compound & symmetry & case & method & remark & highest phonon wavenumber at q = 0 (without LO–TO splitting) [cm⁻¹] & measured \\
\hline
tetragonal PbGe₃ & I4̄2d, No. 122 & - & PBEsol & without LO-TO splitting & 258 & - \\
tetragonal AlMn₂Ge & I4mm, No. 107 & uniaxial [110] strain of -1% & PBEsol & without LO-TO splitting & 433 & - \\
trigonal PtTi₄S₅Se₅ & P3m1, No. 156 & - & rVV10 & without LO-TO splitting & 335 & - \\
orthorhombic Pt₂EuSrGe₆ & Amm2, No. 38 & - & PET-OMat-S (machine-learned potential) & without LO-TO splitting & 240 & - \\
Mg4AgAl & I422 & - & PBEsol & without LO-TO splitting & 323 & - \\
cubic Ag₃TiS₄ & P4̄3m, No. 215 & - & MACE-MPA-0 (machine-learned potential) & without LO-TO splitting & 332 & - \\
Au2CdSiTe4 & I-4 & - & r2SCAN & without LO-TO splitting & 319 & - \\
r-BN & R3m, No. 160 & pressure: 3 GPa & rev-vdW-DF2 & without LO-TO splitting & 1355 & BN (rhombohedral, ABC stacking, R3m) at ambient pressure: highest zone-centre phonon 1366 cm⁻¹ (powder, Raman spectroscopy) \\
tetragonal ordered CdS₀.₅Se₀.₅ & I4̄2d, No. 122 & - & PET-OMat-S (machine-learned potential) & without LO-TO splitting & 259 & - \\
orthorhombic AlCuSSe & I2₁2₁2₁, No. 24 & - & PBEsol & without LO-TO splitting & 411 & - \\
triclinic GaBrI₂ & P1̄, No. 2 & - & SevenNet-0+D3(BJ) (machine-learned potential) & without LO-TO splitting & 285 & - \\
orthorhombic SiC & Imm2, No. 44 & pressure: 5 GPa & r2SCAN & without LO-TO splitting & 929 & SiC (3-layer polytype, F-43m) at ambient pressure: highest zone-centre phonon 795 cm⁻¹ (Raman) \\
SrCuN & P42/mmc & - & PBEsol & without LO-TO splitting & 649 & - \\
Ca2SnTe3 & Immm & -1% uniaxial strain along [010] & PBEsol & without LO-TO splitting & 181 & - \\
trigonal Sn₂TiHfC₄ & P3m1, No. 156 & - & PBEsol & without LO-TO splitting & 726 & - \\
α-V₂Zn₂O₇ & - & uniaxial [001] strain of -1% & r2SCAN & without LO-TO splitting & 980 & - \\
tetragonal BiNa₃S₄ & I4̄2m, No. 121 & lattice fixed to that of Ag₃BiS₄ & PET-OMAD-S (machine-learned potential) & without LO-TO splitting & 373 & - \\
trigonal ZrCdSeO₆ & P312, No. 149 & lattice fixed to that of CdTiSeO₆ & LDA+U & without LO-TO splitting & 738 & - \\
delafossite CuAlO2 & R-3m & -2% uniaxial strain along [0001] & r2SCAN & without LO-TO splitting & 810 & unstrained CuAlO2 (delafossite, R-3m): highest zone-centre phonon 767 cm⁻¹ (powder, Raman spectroscopy) \\
beta-NbNO & - & biaxial ε_∥ = +1%, (010) plane & PBEsol & without LO-TO splitting & 788 & - \\
tetragonal NiSrSi & P4/nmm, No. 129 & biaxial ε_∥ = +1%, (001) plane & PBEsol & without LO-TO splitting & 354 & - \\
tetragonal Al₂PtMo & P4/mmm, No. 123 & under biaxial strain of -3% in the (001) plane, other dimensions fixed & HSE06 & without LO-TO splitting & 386 & - \\
CsCl-type AlNi & - & +2% axial strain along [110] at fixed cross-section & optB88-vdW & without LO-TO splitting & 279 & - \\
HfZr4S3Se7 & P3m1 & +1% uniaxial strain along [11-20] & CHGNet 0.3.0+D3(BJ) (machine-learned potential) & without LO-TO splitting & 289 & - \\